DFT results

Ti2CaPbO6 (P4/mmm, tetragonal) / HSE06 hybrid DFT / theoretical Eg (direct): 2.790 eV
CsCl-type HgLu / SCAN / average DOS within approximately ±0.2 eV of the Fermi level: 0.483 states/eV per atom / average electron speed at the Fermi level: 7.413 10⁵ m/s
B2 nickel monoaluminide (Pm-3m, cubic), uniaxial strain ∥ [111]: -1% / PET-OMAD-S (machine-learned potential) / volume: 12 Å³/atom; vs expt.: unstrained NiAl (Pm-3m): volume = 11.96 Å³/atom (diffraction)
V2ZnCdS7 (C2, monoclinic) / DFT (PBE) / electron effective mass m*: 1.34 m₀
alpha-Si3N4 (P31c), at 1.5 GPa / HSE06@PBE / theoretical Eg: 6.1 eV; vs expt.: Si3N4 (P31c) at ambient pressure: optical gap = 5.6 eV (powder, diffuse reflectance edge)
tungsten disulphide (P63/mmc, hexagonal), +3.6% equibiaxial strain in (0001), other strain components zero / GFN1-xTB (tight binding) / strain energy per atom: 31.45 meV per atom / average in-plane stress (tensile positive): 7.656 GPa
SnSiO4 (C2221, orthorhombic) / DFT (PBE) / orientationally averaged effective hole mass (harmonic average): 4.204 m₀ / G_VRH: 17.37 GPa / VRH-averaged elastic modulus E: 36.13 GPa / highest Γ-point phonon frequency of the simulation cell: 1022 cm-1
CdSnO2 (P4/nmm) / DFT-LDA / orientationally averaged effective hole mass (harmonic average): 0.679 m₀
BaCaZr2O6 (P4/mmm) / LAK (remark: doubtful: it includes the strain energy of another functional's geometry) / structural energy difference relative to the Amm2 form: 21.49 meV per atom
AlGaIn2O6 (Cm, monoclinic), +3% equibiaxial strain in (001), other strain components zero / DFT (PBE) / average nearest-neighbour interatomic distance: 1.960 Å / smallest first-neighbour distance of oxygen: 1.863 Å / longest O–neighbour distance in the first coordination sphere: 2.274 Å
W2Mo2SSe7 (P3m1), -0.5% biaxial strain in the (0001) plane / PBE0@PBE / theoretical Eg (direct): 2.612 eV
Bi2Cu3Ag3 (Pmm2, orthorhombic), biaxial ε∥ = +3%, (001) plane / DFT (PBE) / volume: 19 Å³/atom
rokühnite (H4FeO2Cl2), biaxial ε∥ = +1%, (010) plane / DFT (PBEsol) / volume: 12 Å³/atom; vs expt.: unstrained H4FeO2Cl2 (C2/m): volume = 12.06 Å³/atom (diffraction)
lead scandium niobate (P4/mmm, tetragonal) / r2SCAN meta-GGA (remark: doubtful) / orientationally averaged effective hole mass (harmonic average): 0.498 m₀
PtHfS4 (P2/m, monoclinic), uniaxial strain ∥ [100]: -1% / PBE+D3(BJ) / theoretical Eg: 0.6 eV
rhodium ditelluride (Pnnm, orthorhombic), uniaxial strain ∥ [010]: +1% / DFT (PBEsol) / cell length a: 5.369 Å / unit-cell edge length b: 6.465 Å / unit-cell edge length c: 4.064 Å / density: 8.429 g/cc / average nearest-neighbour interatomic distance: 2.651 Å / smallest first-neighbour distance of tellurium: 2.651 Å; vs expt.: unstrained RhTe2 (pyrite, Pa-3): density = 8.89 g/cm³ (polycrystal, X-ray density from lattice parameter)